Relaxed structures from a DFT study of Ca on Al's site in AlSb (F-43m)

They can include metastable forms and reference structures, such as a clean host or a free molecule. Learned potentials proposed many of the starting structures, and made any amorphous part.

A periodic cell (Al26CaSb27, charge -1), relaxed in r2SCAN+rVV10 with forces of up to 0.13 eV/Å left:
54
Lattice="9.2372 0 -9.2372 0 9.2372 -9.2372 9.2372 9.2372 0" pbc="T T T"
Al 12.22 12.223 -18.449
Al 15.34 15.349 -18.386
Sb 10.591 10.629 -17.122
Sb 13.769 13.772 -16.953
Sb 16.739 16.74 -16.652
Al 12.21 9.291 -15.503
Al 9.265 12.225 -15.491
Al 15.379 12.316 -15.396
Al 12.313 15.376 -15.398
Al 9.251 6.119 -15.322
Al 6.127 9.258 -15.324
Sb 13.775 10.765 -13.937
Sb 10.758 13.776 -13.94
Sb 13.844 16.94 -13.862
Sb 10.792 7.716 -13.848
Sb 7.708 10.809 -13.836
Sb 16.937 13.835 -13.85
Al 15.351 9.334 -12.36
Al 9.326 15.353 -12.368
Al 9.251 3.131 -12.331
Al 12.347 6.202 -12.289
Al 9.236 9.24 -12.31
Al 3.145 9.258 -12.342
Al 12.315 12.316 -12.334
Al 6.193 12.367 -12.283
Al 15.388 15.386 -12.323
Sb 11.048 16.75 -10.961
Sb 16.776 11.014 -10.935
Sb 10.801 4.642 -10.771
Sb 7.692 7.691 -10.782
Sb 4.641 10.809 -10.767
Sb 10.783 10.786 -10.767
Sb 13.86 13.836 -10.776
Sb 13.908 7.734 -10.746
Sb 7.734 13.921 -10.74
Al 6.142 3.133 -9.224
Al 3.15 6.121 -9.224
Al 9.242 6.164 -9.233
Al 6.165 9.24 -9.237
Al 12.334 9.256 -9.22
Al 9.254 12.332 -9.221
Sb 7.703 4.642 -7.675
Sb 4.627 7.716 -7.683
Sb 10.785 7.712 -7.69
Sb 7.709 10.786 -7.691
Sb 13.874 10.798 -7.678
Sb 10.794 13.876 -7.681
Al 3.098 3.099 -6.139
Al 6.186 6.202 -6.128
Al 9.255 9.255 -6.14
Sb 4.64 4.653 -4.598
Sb 7.728 7.734 -4.566
Sb 10.796 10.797 -4.599
Ca 8.828 8.774 -0.392

A periodic cell (Al26CaSb27, charge +1), relaxed in r2SCAN+rVV10 with forces of up to 0.10 eV/Å left:
54
Lattice="9.2372 0 -9.2372 0 9.2372 -9.2372 9.2372 9.2372 0" pbc="T T T"
Al 12.181 12.168 -18.457
Sb 10.6 10.488 -17.117
Sb 13.749 13.721 -16.956
Sb 16.365 16.799 -16.372
Al 9.255 12.164 -15.537
Al 12.279 9.298 -15.444
Al 15.374 12.316 -15.378
Al 9.14 6.214 -15.21
Sb 10.761 13.717 -13.976
Sb 13.854 10.745 -13.868
Sb 13.85 16.803 -13.865
Sb 10.774 7.77 -13.815
Sb 16.949 13.731 -13.761
Sb 7.711 10.912 -13.737
Al 12.339 12.313 -12.35
Al 6.222 6.103 -12.26
Al 12.283 6.193 -12.283
Al 9.229 9.278 -12.268
Al 15.429 9.299 -12.289
Al 18.451 12.179 -12.199
Sb 11.347 16.791 -11.36
Sb 10.776 4.576 -10.782
Sb 7.718 7.7 -10.761
Sb 13.817 7.766 -10.772
Sb 4.746 10.917 -10.761
Sb 10.758 10.865 -10.762
Sb 13.957 13.728 -10.774
Sb 7.782 14.137 -10.7
Sb 17.097 10.506 -10.621
Al 3.271 6.208 -9.34
Al 15.519 12.178 -9.269
Ca 9.221 17.238 -9.263
Al 9.235 6.105 -9.249
Al 6.213 9.277 -9.248
Al 12.266 9.277 -9.233
Al 9.243 12.434 -9.237
Al 15.206 6.197 -9.145
Sb 10.694 14.151 -7.785
Sb 7.7 4.575 -7.71
Sb 10.75 7.697 -7.732
Sb 4.668 7.764 -7.707
Sb 7.722 10.863 -7.719
Sb 13.728 10.923 -7.721
Al 3.015 3.339 -6.226
Al 12.248 6.097 -6.235
Al 6.199 6.189 -6.197
Al 9.251 9.275 -6.211
Al 5.966 0.365 -5.979
Sb 7.708 7.764 -4.664
Sb 10.764 10.918 -4.748
Sb 4.62 4.736 -4.622
Al 3.269 0.366 -3.269
Al 9.336 6.191 -3.282
Al 6.222 3.33 -3.021

A periodic cell (Al26CaSb27, atomic moments summing to 0.5 μB), relaxed in r2SCAN+rVV10 with forces of up to 0.14 eV/Å left:
54
Lattice="9.2372 0 -9.2372 0 9.2372 -9.2372 9.2372 9.2372 0" pbc="T T T"
Al 12.209 12.23 -18.446
Sb 10.646 10.594 -17.076
Sb 13.757 13.775 -16.943
Sb 16.49 16.707 -16.492
Al 9.274 12.229 -15.512
Al 12.282 9.306 -15.439
Al 15.375 12.334 -15.385
Al 9.192 6.153 -15.26
Sb 10.774 13.774 -13.963
Sb 13.851 10.766 -13.869
Sb 13.853 16.96 -13.866
Sb 10.773 7.753 -13.841
Sb 7.715 10.878 -13.81
Sb 16.932 13.781 -13.771
Al 6.17 6.171 -12.309
Al 12.294 6.197 -12.296
Al 9.227 9.278 -12.301
Al 15.421 9.31 -12.294
Al 12.333 12.334 -12.344
Al 18.437 12.244 -12.224
Sb 11.234 16.699 -11.232
Sb 10.773 4.612 -10.779
Sb 7.705 7.72 -10.776
Sb 13.839 7.751 -10.774
Sb 10.769 10.84 -10.777
Sb 4.677 10.88 -10.763
Sb 13.948 13.778 -10.785
Sb 17.05 10.617 -10.67
Sb 7.74 14.013 -10.74
Al 3.224 6.151 -9.283
Al 15.496 12.242 -9.279
Ca 9.21 17.51 -9.277
Al 15.255 6.147 -9.194
Al 9.236 6.153 -9.246
Al 6.183 9.278 -9.25
Al 12.294 9.278 -9.234
Al 9.24 12.386 -9.239
Sb 7.704 4.613 -7.708
Sb 10.766 7.718 -7.714
Sb 4.645 7.75 -7.705
Sb 7.706 10.839 -7.707
Sb 13.801 10.883 -7.725
Sb 10.738 14.016 -7.742
Al 3.053 3.224 -6.19
Al 6.189 6.195 -6.182
Al 12.3 6.168 -6.181
Al 9.25 9.278 -6.183
Al 6.056 0.218 -6.066
Sb 10.759 10.882 -4.676
Sb 4.62 4.706 -4.622
Sb 7.707 7.754 -4.637
Al 3.181 0.219 -3.184
Al 9.288 6.146 -3.226
Al 6.188 3.222 -3.058

A periodic cell (Al26CaSb27, atomic moments summing to 0.5 μB), relaxed in r2SCAN+rVV10 with forces of up to 0.16 eV/Å left:
54
Lattice="9.2372 0 -9.2372 0 9.2372 -9.2372 9.2372 9.2372 0" pbc="T T T"
Al 12.215 12.229 -18.441
Sb 10.636 10.537 -17.142
Sb 13.77 13.782 -16.939
Sb 16.604 16.819 -16.573
Al 9.27 12.165 -15.552
Al 12.266 9.293 -15.457
Al 15.373 12.328 -15.385
Al 9.185 6.175 -15.276
Sb 10.772 13.719 -14.003
Sb 13.835 10.758 -13.886
Sb 13.847 16.941 -13.861
Sb 10.783 7.742 -13.837
Sb 7.713 10.866 -13.804
Sb 16.916 13.81 -13.798
Al 6.167 6.167 -12.297
Al 12.311 6.203 -12.287
Al 9.234 9.267 -12.302
Al 15.411 9.316 -12.306
Al 12.33 12.318 -12.342
Al 18.436 12.29 -12.255
Sb 11.336 16.561 -11.328
Sb 10.786 4.615 -10.779
Sb 7.713 7.713 -10.771
Sb 13.859 7.751 -10.763
Sb 10.771 10.825 -10.769
Sb 4.682 10.87 -10.754
Sb 13.954 13.754 -10.779
Sb 17.037 10.668 -10.716
Sb 7.743 14.007 -10.722
Ca 9.22 17.498 -9.515
Al 15.495 12.234 -9.259
Al 3.233 6.114 -9.249
Al 9.243 6.145 -9.244
Al 15.283 6.171 -9.154
Al 6.186 9.263 -9.246
Al 12.306 9.274 -9.227
Al 9.249 12.374 -9.231
Sb 7.714 4.603 -7.702
Sb 4.652 7.736 -7.697
Sb 10.767 7.716 -7.714
Sb 7.706 10.828 -7.704
Sb 13.811 10.867 -7.704
Sb 10.736 13.997 -7.718
Al 3.061 3.209 -6.179
Al 6.196 6.179 -6.173
Al 12.294 6.156 -6.183
Al 9.253 9.271 -6.18
Al 6.056 0.186 -6.049
Sb 10.753 10.879 -4.67
Sb 4.625 4.698 -4.613
Sb 7.715 7.745 -4.63
Al 9.28 6.084 -3.262
Al 3.171 0.219 -3.171
Al 6.194 3.217 -3.05

A periodic cell (Al26CaSb27, charge -1), relaxed in r2SCAN+rVV10 with forces of up to 0.24 eV/Å left:
54
Lattice="9.2372 0 -9.2372 0 9.2372 -9.2372 9.2372 9.2372 0" pbc="T T T"
Al 12.169 12.161 -18.443
Al 15.33 15.332 -18.24
Sb 10.459 10.494 -17.266
Sb 13.733 13.726 -16.932
Sb 16.914 16.916 -16.749
Al 12.154 9.313 -15.568
Al 9.278 12.159 -15.553
Al 15.389 12.319 -15.387
Al 12.319 15.371 -15.394
Al 9.246 6.146 -15.319
Al 6.154 9.242 -15.312
Sb 13.741 10.776 -13.978
Sb 10.78 13.726 -13.982
Sb 13.861 16.908 -13.853
Sb 10.813 7.731 -13.84
Sb 7.723 10.818 -13.82
Sb 16.936 13.84 -13.839
Al 15.358 9.494 -12.36
Al 9.471 15.332 -12.386
Al 9.266 3.143 -12.303
Al 6.178 6.156 -12.302
Al 12.383 6.234 -12.275
Al 3.164 9.245 -12.325
Al 9.254 9.247 -12.302
Al 12.328 12.318 -12.331
Al 6.213 12.389 -12.269
Sb 10.834 4.667 -10.76
Sb 7.714 7.706 -10.762
Sb 4.662 10.819 -10.76
Sb 10.8 10.791 -10.755
Sb 13.874 13.841 -10.784
Sb 10.962 16.917 -10.804
Sb 13.953 7.76 -10.716
Sb 16.969 10.935 -10.747
Sb 7.763 13.941 -10.715
Al 6.174 3.143 -9.216
Al 3.155 6.146 -9.235
Al 9.26 6.169 -9.221
Al 6.178 9.25 -9.224
Al 12.36 9.281 -9.188
Al 9.289 12.344 -9.19
Sb 4.641 7.728 -7.67
Sb 10.799 7.721 -7.678
Sb 7.726 10.792 -7.677
Sb 10.818 13.9 -7.658
Sb 7.72 4.665 -7.648
Sb 13.904 10.816 -7.649
Al 3.122 3.12 -6.122
Al 6.203 6.23 -6.099
Al 9.291 9.281 -6.116
Sb 4.663 4.674 -4.578
Sb 10.83 10.819 -4.576
Sb 7.761 7.758 -4.53
Ca 8.067 8.02 -1.171

A periodic cell (Al26CaSb27, charge -1), relaxed in r2SCAN+rVV10 with forces of up to 0.12 eV/Å left:
54
Lattice="9.2372 0 -9.2372 0 9.2372 -9.2372 9.2372 9.2372 0" pbc="T T T"
Al 12.133 12.148 -18.453
Al 15.318 15.335 -18.271
Sb 10.397 10.466 -17.299
Sb 13.704 13.727 -16.947
Sb 16.839 16.845 -16.674
Al 12.11 9.299 -15.578
Al 15.353 12.312 -15.395
Al 12.292 15.366 -15.394
Al 9.243 6.127 -15.294
Al 6.128 9.251 -15.292
Sb 13.706 10.764 -13.985
Sb 10.734 13.727 -13.988
Sb 13.832 16.915 -13.853
Sb 10.79 7.726 -13.822
Sb 7.696 10.822 -13.803
Sb 16.908 13.832 -13.85
Al 15.325 9.453 -12.362
Al 9.41 15.34 -12.377
Al 9.25 3.162 -12.316
Al 12.371 6.241 -12.254
Al 3.149 9.249 -12.321
Al 9.228 9.246 -12.291
Al 12.296 12.32 -12.343
Al 15.384 15.385 -12.308
Al 6.202 12.407 -12.248
Sb 10.985 16.855 -10.851
Sb 10.805 4.674 -10.756
Sb 7.681 7.699 -10.768
Sb 4.647 10.818 -10.757
Sb 10.78 10.794 -10.752
Sb 16.862 11.007 -10.829
Sb 13.836 13.841 -10.781
Sb 13.942 7.774 -10.696
Sb 7.758 13.959 -10.696
Al 6.135 3.165 -9.208
Al 3.142 6.138 -9.216
Al 9.231 6.179 -9.217
Al 6.159 9.246 -9.22
Al 12.339 9.291 -9.18
Al 9.272 12.345 -9.184
Sb 4.624 7.725 -7.663
Sb 10.777 7.726 -7.675
Sb 7.706 10.792 -7.674
Sb 7.69 4.675 -7.646
Sb 13.89 10.821 -7.64
Sb 10.805 13.894 -7.646
Al 9.238 2.91 -6.327
Al 3.11 3.12 -6.105
Al 6.189 6.24 -6.079
Al 9.269 9.285 -6.111
Sb 4.646 4.682 -4.563
Sb 10.81 10.819 -4.566
Sb 7.746 7.772 -4.51
Ca 8.251 8.242 -0.951

A periodic cell (Al26CaSb27, charge -1), relaxed in r2SCAN+rVV10:
54
Lattice="9.2372 0 -9.2372 0 9.2372 -9.2372 9.2372 9.2372 0" pbc="T T T"
Al 15.331 15.355 -18.443
Sb 10.749 10.778 -16.973
Sb 13.795 13.816 -16.947
Sb 16.711 16.723 -16.698
Al 12.288 9.304 -15.431
Al 15.385 12.335 -15.395
Al 9.226 6.124 -15.333
Sb 10.779 7.726 -13.868
Sb 7.7 10.807 -13.864
Sb 13.837 10.786 -13.877
Sb 10.765 13.81 -13.922
Sb 13.855 16.967 -13.87
Sb 16.934 13.838 -13.824
Al 9.268 15.349 -12.386
Al 9.224 3.101 -12.304
Al 6.151 6.173 -12.322
Al 12.324 6.202 -12.312
Al 9.233 9.256 -12.326
Al 15.394 9.317 -12.32
Al 12.319 12.335 -12.328
Sb 11.059 16.688 -11.038
Sb 10.786 4.648 -10.785
Sb 7.695 7.718 -10.783
Sb 13.881 7.73 -10.771
Sb 4.617 10.811 -10.779
Sb 10.779 10.793 -10.779
Sb 16.887 10.882 -10.833
Sb 13.898 13.827 -10.774
Sb 7.707 13.894 -10.767
Ca 9.168 18.088 -9.363
Al 6.182 3.093 -9.249
Al 12.268 3.059 -9.223
Al 3.154 6.114 -9.243
Al 9.236 6.175 -9.242
Al 6.153 9.257 -9.245
Al 12.329 9.26 -9.233
Al 9.243 12.335 -9.236
Sb 7.697 4.645 -7.691
Sb 4.616 7.723 -7.697
Sb 10.777 7.721 -7.702
Sb 7.699 10.796 -7.699
Sb 13.868 10.809 -7.698
Sb 10.779 13.885 -7.696
Al 3.084 3.103 -6.156
Al 9.258 3.052 -6.214
Al 6.171 6.198 -6.151
Al 12.312 6.167 -6.162
Al 9.245 9.26 -6.151
Al 6.131 0.023 -6.128
Sb 4.626 4.651 -4.615
Sb 7.709 7.731 -4.595
Sb 10.777 10.81 -4.611
Al 3.124 0.028 -3.121
Al 6.17 3.109 -3.074

A periodic cell (Al26CaSb27, atomic moments summing to 0.5 μB), relaxed in r2SCAN+rVV10 with forces of up to 0.18 eV/Å left:
54
Lattice="9.2372 0 -9.2372 0 9.2372 -9.2372 9.2372 9.2372 0" pbc="T T T"
Al 12.174 12.184 -18.447
Sb 10.578 10.514 -17.133
Sb 13.728 13.743 -16.946
Sb 16.502 16.692 -16.484
Al 12.247 9.294 -15.466
Al 9.267 12.185 -15.536
Al 15.366 12.325 -15.386
Al 9.206 6.146 -15.263
Sb 10.766 13.747 -13.983
Sb 13.818 10.759 -13.893
Sb 13.845 16.943 -13.868
Sb 10.778 7.74 -13.833
Sb 7.713 10.864 -13.801
Sb 16.919 13.79 -13.785
Al 6.168 6.173 -12.306
Al 12.305 6.195 -12.283
Al 9.232 9.266 -12.296
Al 15.399 9.325 -12.311
Al 12.324 12.327 -12.346
Al 9.205 3.041 -12.245
Sb 11.221 16.7 -11.204
Sb 10.777 4.614 -10.768
Sb 7.704 7.716 -10.768
Sb 13.855 7.75 -10.762
Sb 10.773 10.827 -10.77
Sb 4.675 10.864 -10.759
Sb 13.925 13.791 -10.792
Sb 16.994 10.701 -10.712
Sb 7.749 14.006 -10.726
Ca 9.019 17.5 -9.449
Al 6.228 3.044 -9.266
Al 3.209 6.147 -9.267
Al 15.241 6.12 -9.173
Al 9.235 6.152 -9.238
Al 6.18 9.267 -9.239
Al 12.303 9.276 -9.224
Al 9.248 12.372 -9.226
Sb 7.707 4.615 -7.694
Sb 4.643 7.739 -7.694
Sb 10.765 7.72 -7.709
Sb 7.707 10.827 -7.697
Sb 13.809 10.877 -7.713
Sb 10.747 13.995 -7.727
Al 3.06 3.211 -6.176
Al 6.192 6.195 -6.165
Al 12.291 6.155 -6.185
Al 9.253 9.275 -6.168
Al 6.057 0.199 -6.06
Sb 10.764 10.876 -4.662
Sb 4.625 4.701 -4.61
Sb 7.713 7.752 -4.617
Al 3.181 0.198 -3.179
Al 9.304 6.124 -3.231
Al 6.191 3.216 -3.046

A periodic cell (Al63CaSb64, charge +1), relaxed in r2SCAN+rVV10 with forces of up to 0.11 eV/Å left:
128
Lattice="-12.3163 0 12.3163 0 12.3163 12.3163 -12.3163 12.3163 0" pbc="T T T"
Al -6.176 3.109 3.083
Al -3.063 6.13 3.066
Al -9.246 6.202 3.072
Al -6.148 9.219 3.071
Al -3.197 0.14 3.198
Al -12.338 9.192 3.2
Sb -4.614 4.621 4.625
Sb -7.692 7.704 4.626
Sb -10.766 10.784 4.635
Sb -13.837 13.886 4.66
Al -9.233 3.107 6.141
Al -12.324 18.4 6.099
Al -6.157 0.046 6.159
Al -3.076 3.105 6.183
Al -6.152 6.161 6.164
Al -15.382 9.224 6.189
Al -9.247 9.22 6.171
Al -12.316 12.306 6.177
Al -6.158 12.275 6.16
Al -9.228 15.367 6.15
Sb -7.692 4.622 7.701
Sb -10.781 7.673 7.711
Sb -4.617 7.71 7.7
Sb -13.851 10.771 7.718
Sb -7.709 10.757 7.709
Sb -16.925 13.861 7.709
Sb -10.776 13.852 7.71
Sb -13.854 16.951 7.725
Al -9.118 0.14 9.12
Al -6.134 3.106 9.24
Al -12.317 9.216 9.249
Al -6.17 9.223 9.249
Al -15.388 12.319 9.247
Al -9.242 12.305 9.245
Al -12.312 15.397 9.245
Al -6.149 15.367 9.233
Al -9.251 6.13 9.253
Al -3.066 6.202 9.25
Al -18.446 9.227 9.252
Sb -10.783 4.568 10.783
Sb -13.851 7.671 10.783
Sb -7.71 7.673 10.782
Sb -16.917 10.77 10.784
Sb -10.779 10.761 10.782
Sb -4.635 10.786 10.768
Sb -19.974 13.887 10.797
Sb -13.847 13.857 10.787
Sb -7.708 13.851 10.78
Sb -10.777 16.947 10.781
Sb -16.908 16.952 10.78
Sb -13.83 20.079 10.802
Al -12.316 6.12 12.317
Al -21.436 9.194 12.297
Al -15.386 9.216 12.318
Al -9.245 9.217 12.319
Al -3.197 9.195 12.338
Al -18.458 12.308 12.317
Al -12.316 12.304 12.319
Al -6.174 12.307 12.321
Al -15.389 15.397 12.322
Al -9.242 15.397 12.317
Al -18.534 18.401 12.309
Al -6.098 18.401 12.327
Al -12.316 18.49 12.319
Ca -12.316 23.756 12.319
Al -21.619 15.319 12.359
Sb -23.171 13.706 13.779
Sb -4.658 13.888 13.84
Sb -10.799 20.076 13.835
Sb -13.848 4.568 13.851
Sb -16.923 7.672 13.853
Sb -10.781 7.671 13.852
Sb -19.998 10.784 13.867
Sb -13.852 10.761 13.855
Sb -7.716 10.771 13.854
Sb -16.925 13.852 13.858
Sb -10.785 13.858 13.851
Sb -20.054 16.867 13.86
Sb -13.853 16.947 13.857
Sb -7.722 16.951 13.858
Sb -17.017 19.922 13.87
Sb -14.296 22.812 14.298
Al -24.589 15.318 15.332
Al -12.314 9.216 15.388
Al -6.186 9.226 15.385
Al -15.391 12.304 15.392
Al -9.244 12.321 15.39
Al -21.571 12.353 15.379
Al -18.484 15.368 15.404
Al -12.32 15.397 15.394
Al -21.563 18.444 15.387
Al -15.408 18.456 15.41
Sb -13.85 7.673 16.924
Sb -16.926 10.755 16.925
Sb -10.78 10.771 16.917
Sb -20.002 13.814 16.948
Sb -13.857 13.85 16.927
Sb -7.705 13.863 16.927
Sb -23.089 16.866 16.897
Sb -16.941 16.905 16.943
Sb -10.775 16.95 16.912
Sb -20.021 19.983 16.928
Sb -13.867 19.92 17.019
Sb -16.978 23.051 16.982
Al -9.248 9.226 18.446
Al -15.384 9.222 18.463
Al -12.314 12.307 18.458
Al -15.403 15.368 18.487
Al -12.307 18.399 18.536
Al -18.474 18.461 18.477
Sb -23.079 19.921 19.931
Sb -13.866 10.785 19.999
Sb -16.947 13.815 20.005
Sb -10.794 13.887 19.975
Sb -20.006 16.905 20.009
Sb -16.927 19.984 20.025
Sb -19.968 23.052 19.97
Sb -13.858 16.866 20.055
Al -12.294 9.194 21.434
Al -21.54 18.456 21.542
Al -15.377 12.354 21.573
Al -12.359 15.317 21.621
Al -15.386 18.442 21.566
Sb -22.654 22.813 22.653
Sb -16.896 16.866 23.093
Sb -19.932 19.922 23.082
Sb -13.777 13.705 23.173
Al -15.329 15.317 24.593

A periodic cell (Al63CaSb64, charge +1), relaxed in r2SCAN+rVV10:
128
Lattice="-12.3163 0 12.3163 0 12.3163 12.3163 -12.3163 12.3163 0" pbc="T T T"
Al -6.177 3.109 3.087
Al -3.063 6.129 3.067
Al -9.244 6.201 3.073
Al -3.201 0.127 3.204
Al -12.332 9.187 3.194
Sb -4.616 4.624 4.628
Sb -7.693 7.707 4.625
Sb -10.767 10.782 4.638
Sb -13.842 13.884 4.661
Al -9.232 3.11 6.141
Al -12.324 18.403 6.102
Al -6.159 0.047 6.16
Al -3.08 3.103 6.184
Al -12.307 6.088 6.217
Al -6.153 6.164 6.163
Al -15.387 9.226 6.188
Al -9.245 9.22 6.173
Al -12.317 12.307 6.177
Al -6.157 12.274 6.159
Al -9.23 15.367 6.153
Sb -7.689 4.624 7.701
Sb -10.78 7.672 7.713
Sb -4.617 7.711 7.7
Sb -13.851 10.768 7.717
Sb -7.708 10.759 7.711
Sb -16.925 13.859 7.713
Sb -10.777 13.852 7.713
Sb -13.855 16.949 7.725
Al -9.117 0.13 9.118
Al -6.135 3.105 9.239
Al -3.067 6.201 9.248
Al -18.45 9.229 9.247
Al -12.317 9.214 9.248
Al -6.171 9.221 9.249
Al -15.388 12.314 9.248
Al -9.243 12.304 9.246
Al -12.314 15.397 9.247
Al -6.152 15.367 9.233
Al -9.225 18.453 9.227
Al -9.251 6.127 9.253
Sb -10.784 4.57 10.786
Sb -13.853 7.671 10.783
Sb -7.71 7.672 10.783
Sb -16.919 10.767 10.784
Sb -10.78 10.759 10.781
Sb -4.636 10.783 10.77
Sb -19.974 13.884 10.792
Sb -13.848 13.853 10.786
Sb -7.711 13.852 10.781
Sb -16.908 16.949 10.778
Sb -10.778 16.945 10.782
Sb -13.83 20.072 10.799
Al -12.316 6.121 12.317
Al -21.436 9.187 12.296
Al -15.386 9.214 12.318
Al -9.246 9.215 12.318
Al -3.192 9.187 12.332
Al -18.458 12.307 12.316
Al -12.316 12.301 12.318
Al -6.175 12.309 12.321
Al -15.386 15.396 12.319
Al -9.243 15.397 12.32
Al -18.528 18.404 12.307
Al -6.099 18.404 12.325
Al -12.314 18.489 12.318
Ca -12.315 23.807 12.316
Al -21.61 15.321 12.352
Sb -23.151 13.725 13.8
Sb -4.658 13.886 13.846
Sb -10.796 20.072 13.836
Sb -13.849 4.571 13.851
Sb -16.923 7.672 13.855
Sb -10.781 7.671 13.853
Sb -19.999 10.781 13.866
Sb -13.853 10.759 13.855
Sb -7.715 10.768 13.854
Sb -16.922 13.851 13.855
Sb -10.787 13.855 13.851
Sb -20.047 16.871 13.86
Sb -13.85 16.944 13.854
Sb -7.719 16.951 13.859
Sb -17.012 19.927 13.876
Sb -14.296 22.803 14.297
Al -24.595 15.322 15.336
Al -18.462 9.221 15.387
Al -12.314 9.215 15.387
Al -6.184 9.227 15.389
Al -21.564 12.345 15.385
Al -15.389 12.303 15.39
Al -9.245 12.318 15.389
Al -18.48 15.366 15.401
Al -12.317 15.397 15.393
Al -21.563 18.441 15.387
Al -15.405 18.448 15.406
Sb -13.851 7.673 16.924
Sb -16.924 10.757 16.926
Sb -10.78 10.767 16.92
Sb -20.002 13.82 16.949
Sb -13.854 13.848 16.924
Sb -7.709 13.863 16.927
Sb -23.091 16.867 16.903
Sb -16.942 16.906 16.944
Sb -10.775 16.951 16.913
Sb -20.023 19.984 16.93
Sb -13.875 19.927 17.014
Sb -16.989 23.052 16.992
Al -15.383 9.222 18.462
Al -9.244 9.228 18.451
Al -12.311 12.307 18.459
Al -15.4 15.364 18.481
Al -18.474 18.461 18.475
Sb -23.077 19.924 19.935
Sb -13.863 10.783 20
Sb -16.949 13.82 20.003
Sb -10.788 13.886 19.974
Sb -20.007 16.908 20.009
Sb -16.93 19.985 20.025
Sb -19.966 23.057 19.968
Sb -13.861 16.869 20.05
Al -12.294 9.188 21.436
Al -15.383 12.345 21.565
Al -12.35 15.321 21.612
Al -15.387 18.442 21.565
Sb -22.655 22.803 22.656
Sb -16.901 16.867 23.092
Sb -19.933 19.924 23.079
Sb -13.799 13.725 23.152
Al -15.335 15.322 24.597

A periodic cell (Al63CaSb64, atomic moments summing to 0.5 μB), relaxed in r2SCAN+rVV10:
128
Lattice="-12.3163 0 12.3163 0 12.3163 12.3163 -12.3163 12.3163 0" pbc="T T T"
Al -6.117 6.129 0.01
Al -6.163 3.098 3.082
Al -9.236 6.186 3.078
Al -3.162 0.066 3.163
Al -12.316 9.188 3.164
Sb -4.619 4.633 4.621
Sb -7.695 7.718 4.62
Sb -10.769 10.796 4.622
Sb -13.848 13.878 4.635
Al -0.006 6.127 6.122
Al -6.155 0.029 6.159
Al -9.235 3.098 6.153
Al -3.079 3.098 6.165
Al -12.304 6.129 6.197
Al -6.158 6.173 6.158
Al -15.391 9.239 6.174
Al -9.244 9.243 6.165
Al -12.319 12.319 6.167
Al -6.156 12.299 6.159
Sb -7.694 4.632 7.697
Sb -10.775 7.699 7.711
Sb -4.619 7.716 7.696
Sb -13.853 10.78 7.711
Sb -7.705 10.778 7.707
Sb -16.93 13.87 7.703
Sb -10.779 13.866 7.701
Sb -13.859 16.951 7.705
Al -9.155 0.061 9.157
Al -6.151 3.097 9.238
Al -15.387 6.152 9.244
Al -9.244 6.151 9.246
Al -3.077 6.184 9.237
Al -18.461 9.239 9.242
Al -12.315 9.237 9.249
Al -6.165 9.241 9.245
Al -15.393 12.327 9.24
Al -9.239 12.327 9.241
Al -12.316 15.409 9.238
Sb -10.776 4.601 10.778
Sb -13.847 7.69 10.785
Sb -7.709 7.697 10.779
Sb -16.922 10.779 10.779
Sb -10.777 10.786 10.781
Sb -4.622 10.795 10.769
Sb -19.999 13.875 10.783
Sb -13.852 13.868 10.778
Sb -7.699 13.866 10.781
Sb -10.776 16.949 10.779
Sb -16.926 16.952 10.773
Sb -13.847 20.042 10.78
Al -12.315 6.137 12.319
Al -6.193 6.129 12.307
Al -21.466 9.19 12.306
Al -15.383 9.237 12.317
Al -9.247 9.235 12.319
Al -3.163 9.188 12.315
Al -18.466 12.318 12.311
Al -12.314 12.327 12.319
Al -6.165 12.318 12.321
Al -21.563 15.387 12.341
Al -15.393 15.408 12.314
Al -9.235 15.41 12.319
Al -12.314 18.491 12.316
Ca -12.312 24.189 12.328
Sb -16.926 13.861 13.849
Sb -4.633 13.877 13.85
Sb -10.779 20.044 13.848
Sb -13.856 4.601 13.858
Sb -16.922 7.7 13.858
Sb -10.778 7.685 13.853
Sb -20.012 10.795 13.861
Sb -13.848 10.783 13.856
Sb -7.709 10.779 13.856
Sb -23.061 13.88 13.887
Sb -10.775 13.869 13.857
Sb -20.017 16.92 13.86
Sb -13.851 16.948 13.853
Sb -7.702 16.952 13.861
Sb -16.992 19.959 13.864
Sb -14.188 22.827 14.187
Al -15.386 6.154 15.389
Al -18.468 9.245 15.387
Al -12.31 9.234 15.388
Al -6.171 9.238 15.393
Al -15.388 12.324 15.393
Al -9.237 12.327 15.396
Al -21.545 12.364 15.401
Al -24.605 15.388 15.384
Al -18.473 15.386 15.397
Al -12.313 15.409 15.396
Al -21.555 18.464 15.393
Al -15.4 18.468 15.401
Sb -13.851 7.697 16.926
Sb -16.924 10.776 16.928
Sb -10.774 10.778 16.925
Sb -13.847 13.862 16.932
Sb -7.699 13.87 16.934
Sb -23.088 16.92 16.929
Sb -16.935 16.922 16.938
Sb -10.77 16.952 16.928
Sb -20.015 20.003 16.934
Sb -19.992 13.848 16.955
Sb -13.863 19.958 16.994
Sb -16.974 23.08 16.976
Al -15.385 9.241 18.469
Al -9.237 9.238 18.464
Al -12.309 12.316 18.468
Al -21.547 15.39 18.471
Al -15.394 15.387 18.479
Al -18.471 18.469 18.476
Sb -13.86 10.792 20.011
Sb -16.953 13.847 19.996
Sb -10.781 13.875 20
Sb -20.009 16.926 20.014
Sb -13.857 16.92 20.023
Sb -23.087 19.956 19.954
Sb -16.93 20.005 20.021
Sb -19.972 23.083 19.975
Al -12.306 9.19 21.468
Al -15.398 12.362 21.547
Al -21.546 18.472 21.548
Al -18.466 15.391 21.552
Al -12.339 15.382 21.567
Sb -22.774 22.839 22.775
Sb -13.88 13.871 23.068
Sb -16.923 16.922 23.092
Sb -19.951 19.955 23.088
Al -15.379 15.384 24.606
